According to PBE, aluminum [Fm-3m] (remark: doubtful) has a D(E) averaged from about 0.4 eV below to about 0.4 eV above EF of 0.410 states/eV per atom.
At the PET-OMAD-S (machine-learned potential) level, monoclinic lanthanum niobate (external pressure of 12 GPa) shows a cell volume per atom of 13 Å³/atom. Experiment gives LaNbO4 (C2/c) at ambient pressure a volume of 13.85 Å³/atom (diffraction).
According to LDA, Heusler AlPd2Hf (external pressure of 8 GPa) has a cell volume per atom of 15 Å³/atom.
At the GLLB-SC level, lead metaantimonate [P-31m] shows a CBM effective mass of 0.46 m_0.
At the HSE06@PBE level, aluminum antimonide [F-43m] (ε_[111] = +0.75%, uniaxial) shows a calculated electronic band gap of 1.7 eV. Measurements on unstrained AlSb (sphalerite, F-43m) find a band gap of 1.6 eV (298 K).
According to PBE, Nb2C [P-3m1] has a D(E) averaged from about 0.4 eV below to about 0.4 eV above EF of 0.501 states/eV per atom.
According to PBEsol, rock-salt rubidium fluoride has a compression modulus of 30 GPa. Experiment gives it a bulk modulus of 27.3 GPa (NaCl type).
According to optB88-vdW, CsCl-type AuMg has an elastic Debye temperature θD of 222.0 K.
At the r²SCAN level, VTa2NbC4 [P4/mmm] shows a formation energy from the elements of -0.7 eV/atom.
At the PBEsol level, layered RhLiO2 shows a Voigt–Reuss–Hill shear modulus of 51.34 GPa, a Young's modulus E in the Hill approximation of 136.3 GPa, an elastic constant C11 of 261.1 GPa, an elastic constant C12 of 122.7 GPa and an elastic constant C13 of 76.74 GPa.
At the HSE06+D3(BJ) level, antifluorite sodium selenide (ε_[001] = +3%, uniaxial) shows a calculated electronic band gap of 3.0 eV.
According to LAK, Pb3ScSe4 [Pm-3m] (remark: doubtful) has a D(E) averaged from about 0.4 eV below to about 0.4 eV above EF of 0.507 states/eV per atom.
At the PET-OMat-S (machine-learned potential) level, hcp Y [P63/mmc] (+1.5% biaxial strain in the (0001) plane) shows a cell volume per atom of 33 Å³/atom. In experiments on unstrained Y (P63/mmc), the volume is 33.01 Å³/atom (diffraction).
According to PBEsol, rock-salt yttrium monoselenide (biaxially strained by +2% in the (001) plane, cell otherwise fixed) has an intrinsic resistivity at 300 K of 45 uOhm cm.
According to PBEsol, potassium tetrabromopalladate [P4/mmm] has a cell volume per atom of 33 Å³/atom. Experimentally, K2PdBr4 (P4/mmm) has a volume of 33.79 Å³/atom (diffraction).
At the HSE06@PBE level, Al2GaSb3 [P3m1] shows a calculated min. direct gap of 1.133 eV.